Simulation summary

crystal & space group & case & theory & remark & result & measured \\
\hline
BaCo$_2$Si$_2$(100) surface & I4/mmm & t$_{film}$ = 7.8 Å & GGA-PBEsol & - & theoretical bandgap 0.00 eV & - \\
Cr & Pm-3n & Ti substituting for Cr (14-fold site), 1 in 32 & r2SCAN+rVV10 & - & D(E) averaged from about 0.4 eV below to about 0.4 eV above E$_F$ 0.706 states/eV per atom & - \\
Ni5GeS2 & I4/mmm & - & rVV10 & - & D(E) averaged from about 0.4 eV below to about 0.4 eV above E$_F$ 0.649 states/eV per atom & - \\
Ca$_5$Zn$_2$Sb & Fmmm & neutral vacancy on the Zn sublattice (VZn) (site 1 of 2), vs. pure elements, 32 atoms/cell & GGA-PBEsol & - & formation energy E$_f$ 0.78 eV & - \\
HfCr$_3$ & C2/m & Sc at the Hf position (ScHf) (16-fold site), substituted fraction x = 1/9 & r2SCAN+SOC & - & D(E) averaged from about 0.4 eV below to about 0.4 eV above E$_F$ 0.752 states/eV per atom & - \\
VPt$_2$S$_6$ & P-3m1 & Sb at the vanadium position (Sb$_{\mathrm{V}}$), substituted fraction x = 1/4 & EV93 & - & D(E) averaged from about 0.4 eV below to about 0.4 eV above E$_F$ 0.313 states/eV per atom; spin polarization near the Fermi level 57.56 %; cell spin magnetic moment 3.563 μB; largest atomic spin magnetic moment 1.294 μB & - \\
K$_2$Li$_2$PbO$_4$ & C2/m & - & mTASK & - & theoretical bandgap 3.14 eV & - \\
ordered Ca$_2$AgIn$_{0.5}$Ga$_{0.5}$(11-20) surface & R-3m & t$_{film}$ = 13.0 Å & r2SCAN+SOC & - & workfunction 3.20 eV & - \\
V$_2$CoNiSi$_2$ & R-3m & neutral vacancy on the Ni sublattice (v$_{\mathrm{Ni}}$), calculated in a cell of 24 atoms & LDA & - & D(E) averaged from about 0.4 eV below to about 0.4 eV above E$_F$ 0.973 states/eV per atom; cell spin magnetic moment 0.000 μB; largest atomic spin magnetic moment 0.000 μB & - \\
Cr$_2$Pd$_2$AgAu$_3$ & Fmmm & - & PBEsol+DMFT & - & largest long-lived d-shell local moment in the paramagnetic state 4.465 μB; largest instantaneous d-shell magnetic moment 4.531 μB & - \\
pyrite-type GeN2 & Pa-3 & Ni substituting for N, 1 in 16 & TASK & - & cell spin magnetic moment 0.998 μB; largest atomic spin magnetic moment 0.534 μB & - \\
ZrP$_2$O$_7$ & Pnnm & As at the P position (AsP), substituted fraction x = 1/8 & DD-r2SCANH & - & theoretical widest band gap in the vicinity of the Fermi level 8.604 eV; theoretical energy gap between occupied and unoccupied states 8.604 eV & - \\
stannite Cu$_2$CdGeSe$_4$ & - & Cr at the Ge position (CrGe), substituted fraction x = 1/5 & GW (G₀W₀@r2SCAN) & - & theoretical widest band gap in the vicinity of the Fermi level 0.433 eV; theoretical energy gap between occupied and unoccupied states 0.433 eV & undoped Cu2CdGeSe4 (I-42m): band gap = 1.29 eV (300 K) \\
AlBP2 & Pmn21 & neutral P vacancy (4-fold site), 32-atom cell & r²SCAN & - & cell spin magnetic moment 1 μB; largest atomic spin magnetic moment 0.295 μB & - \\
Pt$_4$ZnAl$_3$(100) surface & I4/mmm & t$_{film}$ = 6.0 Å & HSE06 & - & workfunction 4.78 eV & - \\
VRuO$_3$ & P-1 & - & GGA-PBEsol & without LO-TO splitting & top zone-centre optical mode 616 cm-1 & - \\
Mg$_3$PdGa$_2$Al$_3$ & P31m & neutral vacancy on the Al sublattice (VAl), calculated in a cell of 27 atoms & GGA-PBEsol & - & D(E) averaged from about 0.4 eV below to about 0.4 eV above E$_F$ 0.379 states/eV per atom & - \\
LaYBi & P4/nmm & neutral vacancy on the Y sublattice (VY), calculated in a cell of 24 atoms & vdW-DF3-opt1 & - & D(E) averaged from about 0.4 eV below to about 0.4 eV above E$_F$ 1.165 states/eV per atom & - \\
Pd$_4$Si & Fdd2 & Sn at the Si position (SnSi), substituted fraction x = 1/6 & GGA-PBEsol & - & ⟨d$_{NN}$⟩ (dopant site, 8-fold coordination) 2.638 angstrom; volume change per atom 0.278 % & - \\
Y$_8$FeSb$_3$Te$_4$ & R-3m & - & GGA-PBEsol & - & D(E) averaged from about 0.4 eV below to about 0.4 eV above E$_F$ 0.556 states/eV per atom & - \\
AgGa$_2$Se$_4$ & I-4 & - & TM & - & D(E) averaged from about 0.4 eV below to about 0.4 eV above E$_F$ 0.643 states/eV per atom & - \\
two-layer pseudowollastonite (CaSiO$_3$) & C2/c & Sb at the Ca position (SbCa) (site 2 of 2), substituted fraction x = 1/6 & r²SCAN & - & a 11.56 angstrom; unit-cell parameter b 7.038 angstrom; cell length c 10.69 angstrom; ⟨d$_{NN}$⟩ (dopant site, 8-fold coordination) 2.774 angstrom; volume change per atom 2.246 % & - \\
ordered ZnSn$_{0.5}$Si$_{0.5}$P$_2$ & I-4 & As at the P position (AsP), substituted fraction x = 1/16 & HSE06 & doubtful: it includes the strain energy of another functional's geometry & energy of substitution 0.14 eV & - \\
CaTl$_3$(111) surface & Pm-3m & t$_{film}$ = 16.5 Å & LDA & doubtful: it includes the strain energy of another functional's geometry & γ$_{surf}$ 0.55 J/m² & - \\